Simulation summary

crystal & symmetry & system & theory & remark & result & measured \\
\hline
ordered GaSe₀.₇₅S₀.₂₅ & P3m1 & +1.2% shear strain between [11-20] and [0001] & CHGNet 0.3.0+D3(BJ) (machine-learned potential) & - & energy relative to the unstrained cell 0.027 meV/atom; shear stress 0.049 GPa & - \\
TaAlO₄ & P4̄m2 & at 6 GPa & RPBE & - & calculated smallest direct gap 3.260 eV & - \\
Fe₂OSe & R3̄m & on the lattice of Fe2OS & DFT-PBEsol & - & mean distance to the nearest neighbour 2.167 Å; mean distance from the Se site to its 6 nearest neighbours 2.486 Å & - \\
CuAgNaF₄ & Pc & +6.75% shear strain between [010] and [001] & SevenNet-l3i5 (machine-learned potential) & - & energy relative to the unstrained cell 2.484 meV/atom; shear stress 0.886 GPa & - \\
Co₃Ir & R3̄m & - & DFT-PBE & - & volume 12.2 Å³/atom & - \\
alpha-MgSO₄ & - & -1% biaxial strain in the (001) plane & rev-vdW-DF2 & - & mean electron effective mass 0.49 m_e & - \\
Cu2ZnSnS4 & I-42m & - & DFT-PBEsol & - & volume 19.4 Å³/atom & Cu2ZnSnS4 (I-4): volume = 20.02 Å³/atom (293 K, diffraction) \\
MnS₂ & Pnnm & +1.5% uniaxial strain along [100], other dimensions held & DFT-r2SCAN & - & largest spin moment on one atom 1.519 μB & unstrained MnS2 (pyrite, Pa-3): ordered moment = 5 μB (for Mn) \\
η2-CuAl & - & -2.4% biaxial strain in the (001) plane & PW91 & - & density of states within about 0.2 eV of the Fermi level 0.197 states/eV per atom & - \\
PbTaS₂ & P6₃/mmc & - & DFT-PBE & - & density of states within about 0.2 eV of the Fermi level 0.338 states/eV per atom & - \\
Ti₂CaBaO₆ & P4/mmm & - & LAK & - & calculated smallest direct gap 2.636 eV & - \\
In5Bi3 & I4/mcm & at 4 GPa & DFT-r2SCAN & - & change in volume -7.329 % & - \\
CrNdS₃ & Pnma & - & DFT-PBE & - & formation energy -1.70 eV/atom & - \\
tetragonal TiPbO₃ & - & - & GW (G0W0@LDA) & - & calculated smallest direct gap 4.404 eV & - \\
ordered Cd₀.₈Zn₀.₂O & R3̄m & -0.8% biaxial strain in the (0001) plane & PET-OMAD-S (machine-learned potential) & - & energy relative to the unstrained cell 1.059 meV/atom; mean in-plane stress, positive in tension -1.748 GPa & - \\
GeSb2Te4 & R-3m & -0.75% uniaxial strain along [1-100] & DFT-PBEsol & - & lattice constant c 38.91 Å; density 6.804 g/cm³; mean distance to the nearest neighbour 2.971 Å; shortest distance from Te to its first shell of neighbours 2.930 Å; longest distance from Te to its first shell of neighbours 3.244 Å; mean transverse strain 0.278 % & unstrained GeSb2Te4 (21-layer polytype, R-3m): a = 4.252, c = 41.13 Å (powder, X-ray diffraction); unstrained GeSb2Te4 (stable, layered, R-3m): density = 6.467 g/cm³ (calculated from lattice parameters) \\
AlAgK₂Cl₆ & Fm3̄m & - & PET-OMAD-S (machine-learned potential) & - & longitudinal speed of sound in a polycrystal 4.100 km/s; transverse speed of sound in a polycrystal 1.951 km/s; elastic Debye temperature 224.9 K & - \\
SnHg₂MgO₅ & P3m1 & - & revPBE+D3(BJ) & doubtful: it includes the strain energy of another functional's geometry & formation energy -0.87 eV/atom & - \\
BP & R3m & - & DFT-r2SCAN & - & calculated smallest direct gap 1.060 eV & BP (F-43m): smallest direct gap = 4.25 eV (film, photo- and electroreflectance) \\
Nb₂S₅ & I4/mmm & at 4 GPa & DFT-PBE & - & volume 31.4 Å³/atom & - \\
ordered Mg₀.₇₅Zn₀.₂₅O & C2/m & -3.6% biaxial strain in the (001) plane, other dimensions held & DFT-PBEsol & - & calculated smallest direct gap 4.136 eV & - \\
TiZrBa₂O₆ & Fm3̄m & - & RPBE & - & mean electron effective mass 0.64 m_e & - \\
elpasolite BiKRb₂F₆ & - & - & WC & doubtful & mean electron effective mass 2.74 m_e & - \\
PdNi2Sn2 & Pmma & - & DFT-PBE & - & volume 16.3 Å³/atom & - \\
CoMnP & P6̄2m & +2.4% biaxial strain in the (0001) plane & DFT-PBE & - & strain normal to the (0001) plane -2.114 % & - \\
SnZnCa₈O₁₀ & R3̄m & - & DFT-PBE & - & density 3.948 g/cm³; mean distance to the nearest neighbour 2.392 Å; lattice constant a 3.406 Å; lattice constant c 83.50 Å; mean distance from the Sn site to its 6 nearest neighbours 2.573 Å & - \\
Hf3ZrO8 & P-42m & -3.6% biaxial strain in the (001) plane & PET-MAD-S 1.6+D3(BJ) (machine-learned potential) & without LO-TO splitting & highest zone-center phonon frequency 792 cm-1 & - \\
Co₄LaTm₂Si₄ & Immm & - & DFT-PBE & - & lattice constant a 3.963 Å; lattice constant b 3.997 Å; lattice constant c 23.20 Å & - \\
HfSe₂ & P2₁/c & - & DFT-r2SCAN & - & volume 23.3 Å³/atom & - \\
GeSe₂ & P3̄m1 & - & DFT (LDA) & - & density of states within about 0.2 eV of the Fermi level 0.344 states/eV per atom; mean Fermi velocity 3.431 10⁵ m/s & - \\
TaNb3W4Mo4 & Cm & - & DFT-PBE & - & formation energy -0.06 eV/atom & - \\
CsFe2SiAs & I4mm & spins alternating (001) planes & SCAN & - & net magnetic moment 0.00 μB/atom & - \\